crystal, space group, system, functional, remark, result, observed
AlN, -, "aluminum monovacancy (V_Al), defects of charge -3, no scattering by free electrons or holes, mean over crystal directions", r2SCAN + T-matrix and Boltzmann transport, this method missed its lab check on dopants that give free carriers; the defect's scattering is probably a little low; a lower structure may have been missed; this charge state may not be the stable one, "defect concentration giving ΔκL/κL,0 = −10% at 300 K 4.5e+18 per cm³; defect concentration giving ΔκL/κL,0 = −50% at 300 K 6e+19 per cm³", -
PCl₃/Si(100)-(2×1) with OH and H on opposite ends of each dimer and every OH on the same side of the row, -, "coverage 0.85 per nm², reacted: split into PCl2 (on Si) and Cl (on Si), 1 P-Cl bond opened", RPBE-D3//r2SCAN+rVV10, not checked against measurements; other products may be lower, "reaction energy for chemisorption from the gas, with reaction at the surface (negative = exothermic) -0.97 eV", -
the gas-phase ion-pair formation e⁻ + Nb(SH)5 → Nb(SH)4⁺ + SH⁻ + e⁻, -, -, ωB97M-V//ωB97X-D3(BJ), not checked against measurements, thermochemical threshold at 0 K 7.01 eV, -
Mo(110)-(2×1) with 0.5 ML of O in threefold hollow sites, -, "Si atom (in ClH2Si; bonded to 2 H and Cl, and to O of the surface) of reacted SiH2Cl2 (split into ClH2Si (on O) and Cl (on Mo)), at a coverage of 0.89/nm²", PBEsol ΔSCF on r2SCAN+rVV10 geometries, "its lab check passed, but had no case like this; other products may be lower", "binding energy of the Si 2p3/2 photoemission line (zero at the Fermi level, calibrated using one measured line) 102.03 eV", -
a-SiO₂ with an OH site density of 4.1 sites/nm², -, "reaction O-[C3H9Si]* + WCl5 → O-WCl4* + [C3H9Si]Cl at a full inhibitor layer of (dimethylamino)trimethylsilane (bound by SiMe3(NMe2) + H* → SiC3H9* + C2H7N; 2.8 per nm²), less one molecule per cell,, slab cell with a surface area of 1.45 nm²", optB88-vdW//r2SCAN+rVV10, not checked against measurements; one patch of a glass that a learned potential made; the slab has a lower form, reaction energy from the separated reactants to the adsorbed products -0.57 eV; reaction energy from the separated reactants to the separated products -0.03 eV, -
InGaZnO₄ in a low-density amorphous state at 5.24 g/cm³, -, "O atom (bonded to 1 Ga and 2 Zn at 1.83 to 1.95 Å), pristine structure from quench run 4", r²SCAN, such values missed their lab check; a learned potential made the glass, NQCC C_Q for ¹⁷O 5.08 MHz; asymmetry parameter of the nuclear quadrupole interaction 0.14, -
unsupported (111) nanosheet of 8 cation layers taken from the cubic P4̄3m polymorph of HfO₂, -, "bare surfaces, constrained to its original symmetry", r2SCAN+rVV10, not checked against measurements; keeps its phase only while its symmetry is held, average bond length of 3-fold coordinated O at the surface with the lower vacuum level 2.21 Å; mean Bader charge on O atoms coordinated by 3 cations on the lower-vacuum-level face -1.35 e; average bond length of 4-fold coordinated O at the surface with the lower vacuum level 2.18 Å; mean Bader charge on O atoms coordinated by 4 cations on the lower-vacuum-level face -1.34 e, -
reaction tmm* → CH2C(CH)CH2* + H* on Ru(0001), -, tmm: trimethylenemethane, optB88-vdW//rev-vdW-DF2, not checked against measurements, reaction energy with each species adsorbed separately 0.34 eV, -
YAl₃N₄, "Cm, monoclinic", "Niᵢ center, ordered alloy", r²SCAN, -, nearest-neighbor Ni-N distance (charge state +3) 1.92 Å; nearest-neighbor Ni-N distance (charge state +2) 2.02 Å; nearest-neighbor Ni-N distance (charge state +1) 1.95 Å; nearest-neighbor Ni-N distance (charge state 0) 1.86 Å, -
amorphous indium gallium zinc oxide (In:Ga:Zn = 10:1:1 in atomic ratio) with interstitial hydrogen, -, "simulation cell of 177 atoms, sample ID 1", DD-PBE0, a learned potential made the glass; not checked against measurements, "+1/-1 charge-state transition level measured downward from the CBM (each charge at its preferred site, non-hydride configurations excluded at -1) -1.09 eV; E_CBM − ε(+1/-1), each charge state in its own ground-state site -0.82 eV", -
S at the Σ9 (221)[1-10] symmetric tilt grain boundary in fcc Rh, -, one solute atom per 0.87 nm², r²SCAN, only its sign was checked against measurements; the host has moments that may be an artifact, "Rice-Wang embrittlement energy per solute atom, signed negative for embrittlers and positive for cohesion enhancers, solute not redistributed after cleavage -1.74 eV; W_sep(segregated) − W_sep(clean), as-cleaved solute position -0.32 J/m^2", -
CaNi₂P₂, "I4/mmm, tetragonal", -, r²SCAN, -, lattice parameter a 3.888 Å; c lattice constant 9.322 Å, "a = 3.916, c = 9.363 Å"